First-principles data

Formula  Space group  Method  Remark  Result  measured
double perovskite Ba2MgWO6  Fm-3m  RPBE  the highest of several  longitudinal-optical (LO) phonon frequency at the Brillouin zone center 655 cm⁻¹  -
L12 Pt3Fe  -  revTPSS  -  local spin moment on Fe 3.38 μB; local spin moment on Pt 0.15 μB  ordered moment 3.3 μB (for Fe, neutron diffraction)
Mn2CaO4 marokite  -  AM05  -  local spin moment on Mn 2.97 μB  ordered moment 3.6 μB (orthorhombic, for Mn, 4.2 K)
rhombohedral antimony tritelluride  -  RPBE  it relaxed far from the starting structure  top Γ-point phonon frequency ν_max with the long-range dipole-dipole (LO-TO) correction 163 cm⁻¹  -